Simulation summary

## ilmenite-type NaMnCl3
r2SCAN+U results
remark: the magnetic order is undecided
net magnetic moment μ: 0.00 μ_B/atom

## TlSbB2O6 in Ama2
HSE06 results
calculated VBM–CBM gap: 4.98 eV

## h-MgO in P63/mmc
HSE06 results
calculated smallest valence-to-conduction band separation at the same k-point: 5.08 eV
experiment: MgO (NaCl type, Fm-3m): band gap = 8.0 eV

## Cs2NiCl6 in Fm-3m
PBE results
net magnetic moment μ: 0.00 μ_B/atom

## Fe5Pd3B in P-62m, double counting: fixed, kelvin: 600
PBEsol+DMFT at 600 K with a fixed double counting, paramagnetic results
calculated paramagnetic-phase band gap from dynamical mean-field theory: 0.0 eV
max. long-lived local moment mz (DMFT, PM phase): 2.4 μ_B
maximum DMFT instantaneous local moment √⟨m_z²⟩: 2.67 μ_B

## MnSiF6 in Fm-3m
r²SCAN results
formation energy per atom: -3.23 eV per atom

## PbMn7O12 in Im-3
r²SCAN results
highest magnetic moment on any atom: 3.36 μ_B
saturation magnetic polarisation Js: 1.54 T
abs(P(EF)): 100 %
E(lowest non-FM order) − E(FM): 44.3 meV per magnetic atom
experiment: PbMn7O12 (R-3): ordered moment = 3.64 μB (for Mn, the largest of three sites' main Fourier components, at 1.5 K, by neutron diffraction, on a powder)

## LiYbAs in Pnma
r2SCAN+rVV10 results
density ρ: 7.23 g/cm³
energy above the convex hull of competing phases: 8 meV/atom
E_coh per atom: 3.52 eV per atom
DOS(EF): 0.22 per eV per atom

## Ca5Pt9B2 in R-3m
PBE results
calculated VBM–CBM gap: 0.00 eV

## fresnoite (Ba2TiSi2O8), gap: G0W0, wavelength: 589, thickness: 500
r2SCAN with independent particles and G0W0's gap, where absorption reaches 1 per μm results
remark: by direct transitions alone, 0.07 eV above the indirect gap
absorption onset (α = 1 μm⁻¹): 7.13 eV

## K3Ra2BaSb3 in Imm2
r²SCAN results
density ρ: 4.08 g/cm³
E_coh per atom: 2.62 eV per atom

## AsCl5 in Pmmn
r2SCAN+D4 results
mean atomic volume: 28.1 Å^3/atom

## TlPrTe2 in R-3m
HSE06 results
remark: 4f levels left out
calculated smallest valence-to-conduction band separation at the same k-point: 1.91 eV

## Cs4BeAs2 in R-3m
PBE results
density ρ: 3.69 g/cm³
energy above the convex hull of competing phases: -112 meV/atom
E_coh per atom: 2.19 eV per atom

## CaCl2 in Pbca
r2SCAN+rVV10 results
density ρ: 2.51 g/cm³
energy above the convex hull of competing phases: -255 meV/atom
E_coh per atom: 4.42 eV per atom
experiment: CaCl2 (Pnnm): cohesive energy = 1217.4 kJ/mol (298.15 K, enthalpy of atomisation at 298 K); CaCl2 (hydrophilite, Pnnm): density = 2.15 g/cm³

## K2CaC4 in Pn-3m
r²SCAN results
calculated VBM–CBM gap: 3.83 eV